According to GGA-PBEsol, SbTaAs2I2 [P-6m2] has a density of states within about 0.2 eV of the Fermi energy of 0.722 states/eV per atom.

According to MACE-MPA-0 (machine-learned potential), monoclinic Na₂H₂BiI [Pm, no. 6] (remark: doubtful: it relaxed to a cell whose proportions differ from the given one's by over 8%) has an average volume per atom of 26.2 Å^3/atom.

At the GW (G₀W₀@PBEsol) level, wurtzite AlAs [P63mc] (+3% shear strain between [0001] and [11-20]) (remark: doubtful: the k-points may have missed a band edge, or a crossing of bands) shows a calculated band gap of 2.27 eV. Experimentally, unstrained AlAs (zinc blende, F-43m) has a band gap of 2.1 eV (photoresponse of surface barrier contact).

At the GGA-PBEsol level, hexagonal MoSiC₂ [P6₃mc, no. 186] ((101̄0) in-plane biaxial strain of +2%, no out-of-plane cell relaxation) shows a mean nearest-neighbour distance of 1.949 Å, a shortest Si–neighbor distance in the first coordination shell of 1.887 Å and a longest Si bond length in the first coordination shell of 1.991 Å.

According to GGA-PBEsol, Ho3ScN4 [Pm-3m] (remark: not the ground state) has an enthalpy of formation of -1.77 eV atom⁻¹.

At the PBE+D3(BJ) level, orthorhombic chromium trioxide [Ama2, no. 40] (+1.5% [001] uniaxial strain, lateral dimensions fixed) shows a calculated lowest direct band-gap energy E_dir of 2.018 eV. In the lab, unstrained CrO3 (Ama2) shows an optical gap of 2.0 eV.

According to rev-vdW-DF2, Sn3Pb3C4Ge2 [P3m1] (at 1.5 GPa) has a ΔV/V0 of -2.123 %.

According to DFT-LDA, a free-standing 2D crystal of In₃GaS₄ (indium gallium sulfide) (remark: doubtful) has an electron affinity (EA) of 4.70 eV.

At the MACE-MPA-0 (machine-learned potential) level, orthorhombic CdZnSn₄O₁₀ (cadmium zinc tin oxide) [Amm2, no. 38] ((010) in-plane biaxial strain of -1%) shows a total energy per atom referenced to zero strain of 1.820 meV/atom and a mean in-plane normal stress in the tension-positive convention of -2.087 GPa.

According to GGA-PBEsol, trigonal NbCrN₂ (niobium chromium nitride) [P3m1, no. 156] (constrained to the NbVN₂ lattice) has a density of states within about 0.2 eV of the Fermi energy of 0.548 states/eV per atom, a Fermi velocity averaged over the Fermi surface of 2.740 10⁵ m/s, a spin polarization ratio near the Fermi energy of 11.51 % and a largest single-site spin moment (m_max) of 1.499 Bohr magnetons.

According to GGA-PBEsol, marcasite-type osmium diphosphide (+2% axial strain in the [100] direction) has a longest Os bond length in the first coordination shell of 2.388 Å and a mean strain normal to the load axis of -0.543 %.

According to GGA-PBE, rhombohedral AgYS₂ (silver yttrium sulfide) [R3̄m, no. 166] (constrained to the KYS₂ lattice) has a hole conductivity effective mass (directional harmonic mean) of 0.519 m_0.

According to PBEsol+D3(BJ), trigonal InGa₇Se₈ (indium gallium selenide) [P3m1, no. 156] (remark: doubtful: it includes the strain energy of another functional's geometry) has an enthalpy of formation of -0.48 eV atom⁻¹.

At the PW91 level, Al2NP [P3m1] (+2.4% uniaxial strain along [1-100]) (remark: doubtful: the k-mesh, or the interpolation on it, may be too coarse; without LO-TO splitting) shows a top zone-centre optical mode of 628 cm^-1.

At the PET-OMAD-S (machine-learned potential) level, CdHgS2 [P3m1] (-2.4% biaxial strain in the (10-10) plane) shows an average volume per atom of 24.5 Å^3/atom.

At the r2SCAN+rVV10+SOC level, trigonal ZrSn₃Se₈ (zirconium tin selenide) [P3̄m1, no. 164] (remark: doubtful: it includes the strain energy of another functional's geometry) shows an enthalpy of formation of -0.70 eV atom⁻¹.

At the LAK level, orthorhombic intermetallic AgCuIn₂ [Pmm2, no. 25] (4 GPa) shows a density of states within about 0.2 eV of the Fermi energy of 0.248 states/eV per atom and a Fermi velocity averaged over the Fermi surface of 9.911 10⁵ m/s.

At the HSE06@PBE level, orthorhombic AuAsF₄ [Cmmm, no. 65] shows a calculated lowest direct band-gap energy E_dir of 2.567 eV.

At the AM05 level, monoclinic Ta₃VO₁₀ (tantalum vanadium oxide) [Pm, no. 6] ((001) in-plane biaxial strain of +2.4%) shows a calculated lowest direct band-gap energy E_dir of 1.503 eV.

At the PET-OMat-S (machine-learned potential) level, orthorhombic GaAl₃As₃Sb [Imm2, no. 44] shows an average volume per atom of 25.2 Å^3/atom.

According to PBE+D3, SnSiO4 [Cmmm] (remark: without LO-TO splitting) has a top zone-centre optical mode of 803 cm^-1.

According to SevenNet-0+D3(BJ) (machine-learned potential), hexagonal InGaS₂ (indium gallium sulfide) [P6̄m2, no. 187] has a C44 of 10.01 GPa.

At the WC level, a free-standing 2D crystal of MoZrTaTe₆ (molybdenum zirconium tantalum telluride) shows a density of states within about 0.2 eV of the Fermi energy of 0.609 states/eV per atom, a spin polarization ratio near the Fermi energy of -12.91 % and a largest single-site spin moment (m_max) of 0.221 Bohr magnetons.

At the GGA-PBE level, 2H-AlCuO₂ [P6₃/mmc, no. 194] shows an average volume per atom of 10.3 Å^3/atom. Experiment gives AlCuO2 (P63/mmc) a volume of 9.99 Å³/atom (diffraction).

At the PET-OMat-S (machine-learned potential) level, TaZr2P3 [I4/mmm] shows a lowest zone-center optical phonon frequency (negative if imaginary) of 14.21 cm^-1.

At the MACE-MPA-0 (machine-learned potential) level, NiAs-type nickel(II) sulfide ((0001) in-plane biaxial strain of +1.2%) (remark: without LO-TO splitting) shows a top zone-centre optical mode of 260 cm^-1. Experiment gives unstrained NiS (R3m) a highest zone-centre phonon of 370 cm⁻¹ (Raman).

At the GFN1-xTB (tight binding) level, hexagonal tungsten disulfide [P6₃/mmc, no. 194] ((0001) in-plane biaxial strain of -1%) shows a calculated band gap of 1.85 eV. Experiment gives unstrained WS2 (P63/mmc) a band gap of 1.4 eV (bulk, indirect).

According to PW91, PbSiAs2 [R3m] has a calculated band gap of 0.00 eV.

At the GGA-PBEsol level, trigonal Ga₂AlN₃ (gallium aluminum nitride) [P3m1, no. 156] ((0001) in-plane biaxial strain of +3%) (remark: without LO-TO splitting) shows a top zone-centre optical mode of 725 cm^-1.

At the PBE+U level, hexagonal BiMn₃O₆ (bismuth manganese oxide) [P6₃mc, no. 186] shows an enthalpy of formation of -1.88 eV atom⁻¹.

At the GGA-PBE level, a free-standing 2D crystal of niobium diselenide (+1% in-plane biaxial strain) (remark: without LO-TO splitting) shows a top zone-centre optical mode of 279 cm^-1.

At the MACE-MPA-0 (machine-learned potential) level, hexagonal La₂LuAlO₆ (lanthanum lutetium aluminum oxide) [P6̄m2, no. 187] shows an average volume per atom of 15.0 Å^3/atom.